DFT-r2SCAN predicts that Heusler VRu₂Si has a mean atomic volume of 13 Å³ per atom.

r²SCAN+rVV10 gives pyrochlore Ru₄Pb₄O₁₃ a largest site-resolved magnetic moment of 1.04 Bohr magnetons, a magnetic polarization J of 0.00 T, an abs(P(EF)) of 0.00 % and an energetic preference for ferromagnetism over the lowest-lying alternative ordering of -121 meV per magnetic atom.

r²SCAN+U+rVV10 gives CuLaO₂(1 0 1) [P2₁/m, no. 11] (remark: perhaps lowered by a distortion) a surface formation energy of 0.4 J m⁻².

DFT-r2SCAN predicts that the (118) surface of Mn2Ni3Ga [I4/mmm] has a surface formation energy of 1.9 J m⁻².

DFT-r2SCAN gives Al₂IrCo [Fm-3m, no. 225] a ρ of 10.04 g/cm³, an energy above the convex hull of competing phases of -19 meV atom⁻¹, an E_coh of 5.58 eV atom⁻¹ and a DOS at the Fermi level of 0.23 per eV per atom.

r²SCAN+rVV10 predicts that Bi₂Ca₇S₁₀ [C2/m, no. 12] (spin-unpolarized) has a ρ of 3.68 g/cm³ and an E_coh of 4.59 eV atom⁻¹.

DFT-r2SCAN predicts that Sr₂TeF₂(1 0 1) [I4/mmm, no. 139] (remark: perhaps lowered by a distortion) has a surface formation energy of 0.6 J m⁻².

r²SCAN+U gives Fe₆La₂CaBa₃O₁₆(0 0 1) [P4mm, no. 99] (remark: may be polar) a surface formation energy of 1.2 J m⁻².

r²SCAN, with a core hole predicts that Bi2GaTiVO9 [Cm] (element: V) has an average V 2p3/2 binding energy (core-hole method) of 514.74 eV and a maximum V 2p3/2 BE difference between sites of 0.00 eV.

r²SCAN+rVV10 gives HfTe [R-3m, no. 166] a mean atomic volume of 27 Å³ per atom.

r²SCAN+rVV10 gives ThTe₄ [I222, no. 23] a total magnetic moment per atom of 0.0 μ_B/atom.

r²SCAN+rVV10 predicts that the (021) surface of CsIn3Br6 [Pnnm] (remark: perhaps lowered by a distortion) has a surface formation energy of 0.2 J m⁻².

DFT-HSE06 predicts that HfYYbLaSe₆ [R3, no. 146] has a calculated band-gap energy of 1.7 eV.

optB86b-vdW gives MoAs₂Te₂ [P3, no. 143] a ρ of 6.17 g/cm³ and an energy above the convex hull of competing phases of 42 meV atom⁻¹.

the study of doping limits (r²SCAN, against HSE06's band edges) gives delafossite CuPrO₂ a p-type Fermi level limit above Ev of 0.39 eV.

DFT-r2SCAN gives a neutral Ba vacancy in BaPtBi [P-6m2] (Ba-rich) an E_form of 4.2 eV.

DFT-r2SCAN gives IrLa₂I₂ [P-3m1, no. 164] a formation energy from the elements of -1.4 eV atom⁻¹.

DFT-r2SCAN gives Mo₃NbB₅ [Cmcm, no. 63] a mean atomic volume of 10 Å³ per atom.

DFT-r2SCAN predicts that H in an interstitial position in W₃Ti₃C₂N₄ [P6₃/mmc, no. 194] has a binding energy for single-H insertion of -1.30 eV, a lattice volume expansion due to a single hydrogen interstitial of 2.7 Å3 and a change in the cell's net magnetic moment due to a single hydrogen interstitial of 0.00 Bohr magnetons.

r²SCAN+rVV10 gives LiCuAl2Se4 [I-4] (anion: Se) a hydrolysis energy (forming H₂Se) of -1.08 eV per H₂O.

DFT-HSE06 gives Ta₂BaSe₄ [Pbcm, no. 57] a calculated direct band gap of 1.04 eV and a calculated Eg^SOC of 0.79 eV.

DFT-r2SCAN gives Hf2Zr5N8 [R-3m] an E_coh of 7.13 eV atom⁻¹ and a DOS at the Fermi level of 0.204 per eV per atom.

r²SCANh gives V₇Ta₈PaO₄₀ [Cm, no. 8] a ρ of 4.89 g/cm³ and an energy above the convex hull of competing phases of 50 meV atom⁻¹.

r²SCAN+rVV10 gives Bi₃NaO₈ [Cmmm, no. 65] a total magnetic moment per atom of 0.0 μ_B/atom.

DFT-r2SCAN predicts that scheelite-type VLuO₄(1 1 4) [I4₁/a, no. 88] has a surface formation energy of 1.0 J m⁻².

DFT-r2SCAN predicts that BaSm2PtO5 [P4/mbm] has a mean atomic volume of 15 Å³ per atom. As measured, BaSm2PtO5 (P4/mbm) has a volume of 14.64 Å³/atom (diffraction).

DFT-r2SCAN gives Sc3ZnC [Pm-3m] a ρ of 3.89 g/cm³, an energy above the convex hull of competing phases of 9 meV atom⁻¹, an E_coh of 4.75 eV atom⁻¹ and a DOS at the Fermi level of 0.59 per eV per atom.

DFT-r2SCAN predicts that PbRh₄FeMn₂(0 0 1) [Pmmn, no. 59] has a surface formation energy of 1.2 J m⁻².

r²SCAN+U+rVV10 predicts that Li2Fe2O3 [C2] has a total magnetic moment per atom of 0.0 μ_B/atom.

DFT-r2SCAN predicts that Hf2In2N [P-3m1] has a calculated band-gap energy of 0.0 eV.

r²SCAN+rVV10 gives MgRb₂SiTe₂Se₂(1 1 0) [P-42₁m, no. 113] an ionization potential (semilocal DFT) of 3.31 eV and an electron affinity Eea calculated with a semilocal XC functional of 1.07 eV.

DFT-r2SCAN predicts that the (210) surface of RbAcSiO4 [Pnma] has a r2SCAN molecular adsorption energy of H₂ of -0.11 eV.